DFT results

BaRuO4 in P21/c was studied in Meep, on r²SCAN with the gap of HSE06, where its wire-grid polarizer extinction ratio at 248 nm equals 19.0 dB and its TM transmittance of the wire-grid polarizer at 248 nm equals 54 %. Hf₃ZrN₄ in Pm3̄m was studied in phonons alone in r²SCAN, at 300 K, where its electron mean free path λ at 300 K (r2SCAN) equals 4.5 nm. ZrTiInN in P-3m1 was studied in HSE06 hybrid DFT, where its density equals 7.05 g/cm3 and its E_compound − E_competing phases equals 26 meV per atom. Within Boltzmann equation in r²SCAN, HgCd₂O₃ in R3̄m is found to have a fractional contribution of intermode tunnelling to κph at T = 300 K from the phonon Boltzmann equation in r2SCAN of 4.97 %, a highest-to-lowest directional ratio of lattice thermal conductivity κl at 300 K obtained by solving the BTE with r2SCAN force constants of 1.36, a smallest principal value of the lattice thermal conductivity tensor at 300 K from the Boltzmann transport equation with r²SCAN of 5.12 W/m·K, a mean relative phonon linewidth at 300 K (BTE, r2SCAN) of 4.42 % and a r²SCAN-calculated mean κph at 300 K of 5.74 W/m·K. Within the Boltzmann equation for a metal (r²SCAN, scaled by Ziman's formula, with PBEsol's spin-orbit correction), ThPt3B in P4mm is found to have a r2SCAN Ziman electron-phonon resistivity at 77 K, SOC-corrected where applicable of 5.73 uOhm cm. Within r²SCANh, Mg₃₀CdZnO₃₂ in P4/mmm is found to have a high-frequency relative permittivity of 3.03, a lowest zone-centre optical mode frequency of 142 cm^-1 and a maximum zone-center phonon frequency with LO-TO splitting of 724 cm^-1. Within r2SCAN meta-GGA, GdTaSi in P4/nmm is found to have a net spin moment of 2.6 μB/atom. a (0001)-oriented LaMg₂P₂ surface in P3̄m1 was studied in GGA-PBEsol, where its workfunction equals 2.4 eV. Within HSE06 hybrid DFT, hexagonal DyInO₃ is found to have a mean atomic volume of 14 Å^3/atom. Within r2SCAN meta-GGA, ZnIn₂GeN₄ in I4̄2m is found to have a heat of formation of -0.2 eV/atom. Within r²SCAN with independent particles and HSE06's gap, CaZr(BO3)2 in R-3 is found to have a reciprocal dispersive power of 52.6, a variation of the optical absorption onset with polarisation of 0.09 eV, an IPA optical dielectric constant of 3.13, a theoretical maximum solar cell efficiency for a film 500 nm thick of 0.0 % and an absorption coefficient at 589 nm of 0.00 per μm. Within r²SCAN+U with independent particles and r²SCAN+U's gap, at long wavelengths, quadruple perovskite SrCu₃Sn₄O₁₂ is found to have a long-wavelength birefringence in the independent-particle approximation of 0.000 and a static refractive index in the independent-particle approximation of 2.14. tetradymite Bi₂Te₂S was studied in strained cells' stresses (r²SCAN+rVV10), where its longitudinal elastic modulus (AMSET input) equals 55 GPa. Within HSE06 hybrid DFT, GaS₂ in P1̄ is found to have a computed minimum direct band gap of 2.15 eV, a density of 2.78 g/cm3 and an E_compound − E_competing phases of 102 meV per atom. CsW2O6 in Fd-3m was studied in r2SCAN meta-GGA, where its computed VBM–CBM gap equals 0.0 eV. Experimentally, ErFe2Ge2 (I4/mmm) has a band gap of 0 eV (metallic, no gap). Within r²SCAN+DMFT at 600 K with J = 0.3 eV and a fixed double counting, ErFe₂Ge₂ in I4/mmm (j: 0.3, double counting: fixed, bands: r2scan, kelvin: 600, wavelength: 5000) (remark: 4f levels left out) is found to have an energy gap of the paramagnetic phase in the DMFT optical-response calculation of 0.0 eV, a R(5000 nm) from DMFT of 85 %, a DMFT absorption coefficient at 5000 nm of 29.1 per μm, an optical spectral weight ratio SW_DMFT/SW_band (0.5 eV cutoff) of 79 %, a solar absorptance αs of the smooth metallic surface (DMFT) of 48.2 % and a DMFT luminous transmittance of a 10 nm thick metallic film of 27 %. Ag₂ZnIn₂S₅ in C222₁ was studied in r2SCAN meta-GGA, where its density equals 4.75 g/cm3, its E_compound − E_competing phases equals 14 meV per atom and its cohesive energy (E_coh) equals 3.31 eV/atom. Within r2SCAN meta-GGA, NaCu2O2 in Pnma is found to have a bulk modulus K of 74 GPa. V6AlSn in Pm-3 was studied in r2SCAN meta-GGA, where its net spin moment equals 0.0 μB/atom. Within phonons at Γ and the response to a field (r²SCAN), MgCdZn₂Te₄ in I4̄2m is found to have an εs (AMSET input) of 9.8 and a ħω_po of 24 meV. When CuGaS2 (I-42d) is measured, the band gap is 2.5 eV (chalcopyrite, 298 K) and the density is 4.4 g/cm³ (gallite, calculated from crystal cell). chalcopyrite CuGaS2 in I-42d was studied in HSE06 hybrid DFT, where its computed minimum direct band gap equals 2.15 eV, its density equals 4.32 g/cm3 and its E_compound − E_competing phases equals -103 meV per atom. a (112)-oriented SrAg₂Bi₂ surface in P4/nmm was studied in r2SCAN meta-GGA, where its surface formation energy equals 0.5 J/m2. Within HSE06 hybrid DFT, DySnSbO₆ in P312 is found to have a phonon thermal conductivity in the direction of highest conductivity at 300 K from HSE06 Boltzmann transport calculations of 13.41 W/m·K. Within r2SCAN meta-GGA, LaZrPd6 in P4/mmm is found to have a √⟨v_F²⟩ of 6.85 10⁵ m/s, a plasma energy along the a direction of 3.85 eV, an ωp (E ∥ b) of 3.85 eV and a plasma frequency for light polarized along c of 3.60 eV.